{"formula": "YB2C2", "sg": "P4/mbm, No. 127", "case": "(101) face", "xc": "GGA-PBEsol", "surface formation energy [J/m^2]": 2.01}
{"formula": "Ba3Al5", "sg": "P63/mmc", "xc": "r²SCAN", "volumetric mass density [g/cm3]": 3.77, "energy above the convex hull of competing phases [meV/atom]": 6, "cohesive energy of the solid [eV per atom]": 3.30, "N(EF) [per eV per atom]": 0.40}
{"formula": "ZnSb2O6", "sg": "P42/mnm", "xc": "HSE", "calculated Eg^dir [eV]": 2.77, "bandgap calculated with spin–orbit coupling (SOC) [eV]": 2.77, "lab value": "band gap 3.35 eV (powder, UV-vis diffuse reflectance)"}
{"formula": "Y24Cu7CrO48", "sg": "P-1", "xc": "r2SCAN+U", "remark": "the magnetic order is undecided", "maximum atomic magnetic moment μ_max [μ_B]": 2.31, "magnetic polarization J [T]": 0.03, "E(lowest non-FM order) − E(FM) [meV per magnetic atom]": 0.0}
{"formula": "BaAu2GeSe4", "sg": "C222_1, No. 20", "xc": "r2SCAN+rVV10", "net magnetization [Bohr magnetons per atom]": 0.00}
{"formula": "half-Heusler LiInSn", "sg": "F-43m, No. 216", "xc": "r²SCAN", "mean atomic volume [A^3/atom]": 25.3, "lab value": "volume 24.80 Å³/atom (diffraction)"}
{"formula": "magnesium gallium selenide Mg3Ga2Se6", "sg": "R3, No. 146", "xc": "HSE", "calculated Eg^dir [eV]": 2.36, "bandgap calculated with spin–orbit coupling (SOC) [eV]": 2.30}
{"formula": "La4RhAu3 intermetallic", "sg": "Pmm2, No. 25", "case": "(001) face", "xc": "RPBE", "ΔE_ads of undissociated N2 at the RPBE level [eV]": -0.34}
{"formula": "indium ruthenium oxide InRuO4", "sg": "P2_1/c, No. 14", "xc": "r²SCAN", "shear modulus of elasticity [GPa]": 82, "elastic modulus (E) [GPa]": 218}
{"formula": "potassium bismuth oxide K3BiO4", "sg": "P2/c, No. 13", "xc": "r²SCAN", "E_f [eV per atom]": -1.43}
{"formula": "scandium zirconium oxide ScZr3O", "sg": "Pm-3m, No. 221", "xc": "the RPA on formation and cohesion (on r2SCAN's orbitals)", "RPA atomization energy per atom [eV per atom]": 5.98}
{"formula": "B19 MoRh", "sg": "Pmma, No. 51", "case": "(100) face", "xc": "the study of adsorption in HSE06 (starting from r2SCAN's structures)", "CO adsorption energy (HSE06) [eV]": -1.90}
{"formula": "K2RuONBr5", "sg": "Pnma, No. 62", "xc": "r2SCAN+rVV10", "E_f [eV per atom]": -1.09}
{"formula": "In3VO6", "sg": "R-3", "case": "element: O, u: V 3", "xc": "r2SCAN+U with 3 eV on V", "surface oxygen vacancy formation energy [eV]": 2.02}
{"formula": "BaNi2Al3 intermetallic", "sg": "Cmcm, No. 63", "xc": "r²SCAN", "shear modulus of elasticity [GPa]": 52, "elastic modulus (E) [GPa]": 130}
{"formula": "molybdenum cobalt phosphide MoCoP2", "sg": "P6_3/mmc, No. 194", "case": "(10-13) face, spin-unpolarized", "xc": "GGA-PBEsol", "E_vac − EF [eV]": 4.91}
{"formula": "Ti2V4O9", "sg": "P-3c1", "xc": "r2SCAN+U", "maximum atomic magnetic moment μ_max [μ_B]": 1.85, "magnetic polarization J [T]": 0.00, "E(lowest non-FM order) − E(FM) [meV per magnetic atom]": -83}
{"formula": "BaTeO3", "sg": "P2_1/m, No. 11", "xc": "G0W0 with the Bethe-Salpeter equation (from r2SCAN)", "calculated optical band gap (G0W0-BSE) [eV]": 4.01, "lowest zero-momentum exciton energy EX (G0W0/BSE) [eV]": 4.05, "calculated exciton binding energy included in the optical gap [eV]": 0.86, "lab value": "band gap 3.7 eV (powder, diffuse reflectance)"}
{"formula": "Sc31RhAg32 intermetallic", "sg": "Im-3m, No. 229", "xc": "r²SCAN", "E_f [eV per atom]": -0.26}
{"formula": "lanthanum molybdenum oxide LaMoO4", "sg": "P2_1/c, No. 14", "case": "(010) face", "xc": "r²SCAN", "surface formation energy [J/m^2]": 0.74}
{"formula": "ordered Hg0.2Cd0.8S", "sg": "I-4, No. 82", "xc": "r2SCAN+rVV10", "shear modulus of elasticity [GPa]": 15, "elastic modulus (E) [GPa]": 43}
{"formula": "titanium oxide Ti4O", "sg": "Pmmm, No. 47", "case": "(011) face", "xc": "r²SCAN", "surface formation energy [J/m^2]": 2.05}
{"formula": "LaPtAl intermetallic", "sg": "Pnma, No. 62", "xc": "r²SCAN", "volumetric mass density [g/cm3]": 9.20, "energy above the convex hull of competing phases [meV/atom]": -20, "cohesive energy of the solid [eV per atom]": 5.53, "N(EF) [per eV per atom]": 0.45}
{"formula": "zirconium iridium silicide Zr2Ir3Si4", "sg": "Cmce, No. 64", "xc": "GGA-PBEsol", "average surface energy γ_avg of the Wulff particle [J/m^2]": 2.10, "percentage area of the main crystallographic form in the equilibrium habit [%]": 28, "flatness of the Wulff construction": 1.04, "crystal elongation from the Wulff construction": 1, "sphericity (Wulff construction)": 0.96, "formation energy of a 5 nm nanoparticle [eV per atom]": -0.757}
{"formula": "Cu15AuP16N32", "sg": "I-4", "xc": "r²SCAN", "net magnetization [Bohr magnetons per atom]": 0.00}
{"formula": "CeNBr", "sg": "P4/nmm", "xc": "HSE06+D3", "calculated Eg^dir [eV]": 2.56, "bandgap calculated with spin–orbit coupling (SOC) [eV]": 2.42, "volumetric mass density [g/cm3]": 6.79, "energy above the convex hull of competing phases [meV/atom]": -9}
{"formula": "scandium rhenium silicide ScReSi", "sg": "Pnma, No. 62", "xc": "r²SCAN", "mean atomic volume [A^3/atom]": 15.9}
{"formula": "LaPdO3", "sg": "Pnma", "case": "(121) surface", "xc": "r²SCAN", "surface formation energy [J/m^2]": 1.05}
{"formula": "LiNiCu2 intermetallic", "sg": "Cmmm, No. 65", "case": "(021) face", "xc": "RPBE", "remark": "on (021), O next to Cu, Li and Ni, H to Cu and Ni", "DFT-RPBE energy of side-by-side H2O dissociation products [eV]": -0.51}
{"formula": "Ta3In", "sg": "Fm-3m", "xc": "r²SCAN", "mean atomic volume [A^3/atom]": 18.6}
{"formula": "lithium tin phosphide LiSnP", "sg": "P6_3mc, No. 186", "xc": "r2SCAN+rVV10", "calculated bandgap [eV]": 0.36}
{"formula": "zirconium cobalt germanide ZrCoGe", "sg": "Pnma, No. 62", "case": "(201) face", "xc": "r²SCAN", "E_vac − EF [eV]": 3.86}